DFT results

## Pb3O4 (P42/mbc)
optB86b-vdW results
unit-cell edge length a: 8.875 angstrom
unit cell dimension c: 6.705 angstrom
expt.: a = 8.788, c = 6.551 Å

## monoclinic KSi2P3 (C2/c, monoclinic)
BLYP results
ΔHf: -0.39 eV atom⁻¹

## rock salt MgO, on the r2SCAN structure
r²SCAN with independent particles and G0W0's gap results
ε∞: 2.65
expt.: electronic permittivity 2.95 (table mostly at 300 K)

## Sc5Pb3 (P63/mcm)
MACE-MPA-0 (a learned potential that was trained on PBE), at its own relaxed structure and not DFT's results
volume per atom: 24.8 Å3/atom
expt.: volume 23.90 Å³/atom (diffraction)

## fluorite-type LuH2
r²SCAN results
ΔHf: -0.76 eV atom⁻¹
expt.: formation enthalpy -208 kJ/mol

## C40 NbSi2
PBE0 results
ΔHf: -0.64 eV atom⁻¹
expt.: formation enthalpy -138.2 kJ/mol, or -0.4774 eV/atom

## D022 VPt3 (I4/mmm, tetragonal)
r²SCAN+rVV10 results
site-resolved spin magnetic moment of V: 1.32 Bohr magnetons
site-resolved spin magnetic moment of Pt: 0.09 Bohr magnetons
expt.: VPt3 (phase not stated): ordered moment 1 μB (for V, 1.7 K, atomically ordered)

## orthorhombic Cs2SO4 (Pnma, orthorhombic)
vdW-DF2 results
volume per atom: 21.4 Å3/atom
expt.: volume 20.13 Å³/atom (diffraction)